First-principles data

PBE+D3 gives Sn2GeSi (P-4m2) (-1.5% biaxial strain parallel to (001)) a calculated E_gap of 0.00 eV.

PBE predicts that Co3Cu4Ga (P3m1) has a calculated E_gap of 0.00 eV.

optB86b-vdW predicts that Ge5Sn (P3m1) has a calculated E_gap of 0.00 eV.

PBE0 predicts that Pb3SnS4 (P4/mmm) has a calculated E_gap of 0.48 eV.

LDA predicts that Zr6CN5 (C2/m) (+1.5% biaxial strain in the (010) plane, other dimensions held) has a calculated E_gap of 0.00 eV.

GW (G0W0@PBE) predicts that ZnSnO3 (R32) has a calculated E_gap of 2.38 eV. In experiments on ZnSnO3 (R-3), the band gap is 3.7 eV (powder, optical absorption).

LDA predicts that CoNi2Cu (P2/m) (-3.6% (010) biaxial strain, out-of-plane dimension fixed) has a calculated E_gap of 0.00 eV.

BLYP predicts that ScAlN2 (Cm) has a calculated E_gap of 0.92 eV.

revPBE+D3(BJ) predicts that CdS (P63mc) (using the CdSe cell parameters) has a calculated E_gap of 1.10 eV. In experiments on unstrained CdS (wurtzite, P63mc), the band gap is 2.42 eV (at Γ).

PBEsol predicts that Mo2Co (Fm-3m) (under 6 GPa) has a calculated E_gap of 0.00 eV.

HSE06 gives a free-standing 2D crystal of CsF a calculated E_gap of 5.65 eV.

HSE06 predicts that SnPtS3Se (P3m1) (-2.4% (0001) biaxial strain, out-of-plane dimension fixed) has a calculated E_gap of 1.28 eV.

HSE06@PBE gives ZrSiC2 (Cm) (under 1.5 GPa) a calculated E_gap of 0.90 eV.

HSE06@PBE gives wurtzite MgSe (P63mc) a calculated E_gap of 3.56 eV. Experimentally, MgSe (zincblende, F-43m) has a band gap of 4.0 eV.

HSE06@PBE gives HgCd3S3Se (P3m1) (using the HgZn3S3Se cell parameters) a calculated E_gap of 1.70 eV.

r2SCAN+rVV10 predicts that orthorhombic perovskite SrZrO3 (Pnma) (+2.25% biaxial strain parallel to (001)) has a calculated E_gap of 4.09 eV.

PBE predicts that Ti2Nb5 (C2/m) has a calculated E_gap of 0.00 eV.

r2SCAN predicts that Ge8Se3Te5 (Cm) has a calculated E_gap of 0.39 eV.

HSE06@PBE predicts that In2GeSiO7 (Cm) (+1% biaxial strain parallel to (010)) has a calculated E_gap of 4.18 eV.

PBEsol gives In5P3As2 (R3m) (remark: doubtful: the gap is so narrow that the bands may be crossed or inverted) a calculated E_gap of 0.08 eV. In the lab, In5P3As2 (alloy, F-43m) shows a band gap of 0.93 eV (film, 4 K, photoluminescence).

revPBE gives Mo2Ga (P63/mmc) a calculated E_gap of 0.00 eV.

HSE06@PBE predicts that GaInN2 (R-3m) has a calculated E_gap of 1.54 eV. Measurements on In0.5Ga0.5N (alloy, wurtzite, P63mc) find a band gap of 1.75 eV (film, 295 K, optical absorption).

r2SCAN+rVV10 predicts that ZrPtSSe3 (Pm) has a calculated E_gap of 0.28 eV.

HSE06 predicts that InGa3As4 (Cc) has a calculated E_gap of 0.98 eV. When In0.25Ga0.75As (alloy, F-43m) is measured, the band gap is 1.18 eV (film, strained on GaAs, optical measurement).

PBE predicts that Al3NP2 (P3m1) (-1.5% biaxial strain parallel to (0001)) has a calculated E_gap of 0.00 eV.

PBEsol gives LaIr3GeSi (P63/mmc) a calculated E_gap of 0.00 eV.

PBEsol gives La2CoNi (R3m) (under 2 GPa) a calculated E_gap of 0.00 eV.

LDA predicts that La2CuAl (P4/mmm) has a calculated E_gap of 0.00 eV.

GLLB-SC predicts that Cd4ZnTe5 (Imm2) (-3% (001) biaxial strain, out-of-plane dimension fixed) has a calculated E_gap of 1.57 eV. Measurements on Cd0.8Zn0.2Te (alloy, F-43m) find an optical gap of 1.57 eV (300 K, transmission cut-on energy, optical transmission).

PBE gives LaCo2BO6 (R32) a calculated E_gap of 0.00 eV.

PBEsol predicts that Ba2TiSnO6 (P4/mmm) has a calculated E_gap of 2.19 eV.

LAK predicts that ZnInGaTe4 (C2) (+3% biaxial strain parallel to (001)) has a calculated E_gap of 1.28 eV.